MACE-MPA-0+D3(BJ) (machine-learned potential) run on BaSrP4O12 (space group P2/m) finished: volume = 11.3 Å³/atom
rev-vdW-DF2 run on MnPTe3 (space group C2) finished: volume = 26.2 Å³/atom
SCAN run on CsKPdF₆ (space group F-43m) finished: volume = 17.3 Å³/atom
PBE run on SnO₂ (space group C2) finished: volume = 27.8 Å³/atom; vs experiment: SnO2 (P42/mnm): volume 11.92 Å³/atom (diffraction)
PBEsol run on CsPbCl₃ (space group R3m) finished: volume = 35.4 Å³/atom; vs experiment: CsPbCl3 (Pm-3m): volume 35.22 Å³/atom (diffraction)
SevenNet-l3i5 (machine-learned potential) run on KAlZr₂O₆ (space group Amm2) finished: volume = 18.9 Å³/atom
PBE run on Sr3Cr2Ge2 (space group Pbcm) finished: volume = 27.8 Å³/atom
SevenNet-0 (machine-learned potential) run on PbCdS2 (space group I4/mcm), at 6 GPa finished: volume = 21.3 Å³/atom
LDA run on LaYO₃ (space group P3m1) finished: volume = 14.3 Å³/atom
WC run on B2 TiAu (space group Pm-3m) finished: volume = 16.8 Å³/atom; vs experiment: volume 17.23 Å³/atom (diffraction)
PBEsol run on Ag2In (space group P63/mmc) finished: volume = 18.4 Å³/atom
PET-OMat-S (machine-learned potential) run on Hf₃N₄ (space group I-43d) finished: volume = 15.5 Å³/atom